First-principles data

Within PBEsol, ScTiBi2O6 (Amm2) is found to have a volume of 13.4 Å³ per atom. MgZn3O4 (Cc) (-1% biaxial strain in the (001) plane) was studied in rigid-ion Morse (force field), where its volume equals 11.6 Å³ per atom. Within r2SCAN+D3(BJ), Sb2Te3 (R-3m) (+1% biaxial strain in the (0001) plane) is found to have a volume of 33.0 Å³ per atom. In experiments on unstrained Sb2Te3 (R-3m), the volume is 31.24 Å³/atom (diffraction). Within r2SCAN, WRuC (R3m) is found to have a volume of 11.7 Å³ per atom. WHfCN (P3m1) (+1.5% uniaxial strain along [0001]) was studied in PET-OMAD-S (machine-learned potential), where its volume equals 11.1 Å³ per atom. GaIn2Sb3 (P3m1) (-3% uniaxial strain along [0001]) was studied in PBEsol, where its volume equals 32.1 Å³ per atom. Ba3Ge (P63/mcm) was studied in PBE+D3(BJ), where its volume equals 53.3 Å³ per atom. Within PBE, B2 HfCo (Pm-3m) is found to have a volume of 15.7 Å³ per atom. In the lab, HfCo (Pm-3m) shows a volume of 15.84 Å³/atom (diffraction). Sn2Ga (Fm-3m) was studied in PW91, where its volume equals 27.7 Å³ per atom. Within PBE, Mo4W3 (Fmmm) is found to have a volume of 16.0 Å³ per atom. Within PET-OMat-S (machine-learned potential), CoLi4F7 (F-43m) (+0.75% biaxial strain in the (001) plane) is found to have a volume of 12.2 Å³ per atom. Within PBE, SnMg2Se2Te (P3m1) (at 1.5 GPa) is found to have a volume of 24.4 Å³ per atom. ordered Hf0.75Ti0.25N (Pm-3m) (+0.5% uniaxial strain along [111]) was studied in PBE, where its volume equals 11.4 Å³ per atom. Within PBEsol, rutile tin dioxide (-1.6% biaxial strain in the (001) plane) is found to have a volume of 12.0 Å³ per atom. As measured, unstrained SnO2 (P42/mnm) has a volume of 11.97 Å³/atom (diffraction). AlGaZnSe4 (I-4) (at 1 GPa) was studied in PET-OMat-S+D3(BJ) (machine-learned potential), where its volume equals 23.1 Å³ per atom. Ti3CN2 (P-3m1) was studied in PET-OMAD-S (machine-learned potential), where its volume equals 9.5 Å³ per atom.